{"compound": "fluorite CeO2", "method": "DFT (PBEsol)", "atomic volume [Å^3/atom]": 13.2, "measured": "volume 13.18 Å³/atom (298 K, diffraction)"}
{"compound": "AlGaB3N5", "space_group": "R3m", "system": "under an applied pressure of 10 GPa", "method": "DFT (LDA)", "atomic volume [Å^3/atom]": 7.4}
{"compound": "Sr6SnGeNF", "space_group": "F-43m", "method": "DFT (LDA)", "atomic volume [Å^3/atom]": 25.7}
{"compound": "SiO2", "space_group": "P6322", "system": "+1.6% strain applied along the [0001] axis", "method": "non-SCC DFTB (tight binding)", "atomic volume [Å^3/atom]": 14.8, "measured": "unstrained SiO2 (P3121): volume 12.62 Å³/atom (diffraction)"}
{"compound": "SnGeO3", "space_group": "R3", "method": "rVV10", "atomic volume [Å^3/atom]": 15.5}
{"compound": "Zn5SSe4", "space_group": "R3m", "method": "DFT (r2SCAN)", "atomic volume [Å^3/atom]": 22.1}
{"compound": "Co3GdB2", "space_group": "P6/mmm", "method": "HISS", "atomic volume [Å^3/atom]": 10.8, "measured": "volume 11.15 Å³/atom (diffraction)"}
{"compound": "ZrHfO", "space_group": "P3m1", "method": "DFT (r2SCAN)", "atomic volume [Å^3/atom]": 15.7}
{"compound": "SnCaKRbO4", "space_group": "P2/m", "system": "+1.5% (001) biaxial strain", "method": "DFT (PBEsol)", "atomic volume [Å^3/atom]": 15.5}
{"compound": "SnMgCa", "space_group": "P4/nmm", "method": "SCAN", "atomic volume [Å^3/atom]": 27.2, "measured": "SnMgCa (Pnma): volume 26.68 Å³/atom (diffraction)"}
{"compound": "CdMgSe2", "space_group": "Pmc21", "method": "PET-OMAD-S+D3(BJ) (machine-learned potential)", "atomic volume [Å^3/atom]": 26.3}
{"compound": "Ca3BrCl5", "space_group": "Amm2", "method": "DFT (r2SCAN)", "atomic volume [Å^3/atom]": 24.6}
{"compound": "Ga2InP3", "space_group": "P3m1", "system": "-1.6% (0001) biaxial strain", "method": "GFN1-xTB (tight binding)", "atomic volume [Å^3/atom]": 22.9}
{"compound": "In6Te3SeS2", "space_group": "P1", "method": "r²SCAN+D3(BJ)", "atomic volume [Å^3/atom]": 29.3}
{"compound": "Hf2Te2Se5S3", "space_group": "P1", "method": "rVV10", "atomic volume [Å^3/atom]": 26.2}
{"compound": "HgYCsBr6", "space_group": "P312", "system": "under an applied pressure of 3 GPa", "method": "DFT (PBEsol)", "atomic volume [Å^3/atom]": 33.1}
{"compound": "Cd4KSb3", "space_group": "P4/mmm", "method": "DFT (LDA)", "atomic volume [Å^3/atom]": 28.3}
{"compound": "SnF3", "space_group": "Fm-3m", "method": "DFT (PBEsol)", "atomic volume [Å^3/atom]": 20.5}
{"compound": "Pb5SrTe6", "space_group": "C2/m", "system": "under an applied pressure of 1.5 GPa", "method": "optB88-vdW", "atomic volume [Å^3/atom]": 35.5}
{"compound": "W4Mo5", "space_group": "P-3m1", "method": "DFT (PBEsol)", "atomic volume [Å^3/atom]": 15.5}
{"compound": "SnPdAu", "space_group": "P4/nmm", "method": "r²SCAN+SOC", "atomic volume [Å^3/atom]": 18.8}
{"compound": "BiSbSe2Te", "space_group": "Cm", "method": "r²SCAN+D4+SOC", "atomic volume [Å^3/atom]": 30.1}
{"compound": "Pt2B", "space_group": "P63/mmc", "method": "DFT (LDA)", "atomic volume [Å^3/atom]": 12.3}
{"compound": "NiRhSr", "space_group": "Imma", "method": "r²SCAN+rVV10", "atomic volume [Å^3/atom]": 17.5}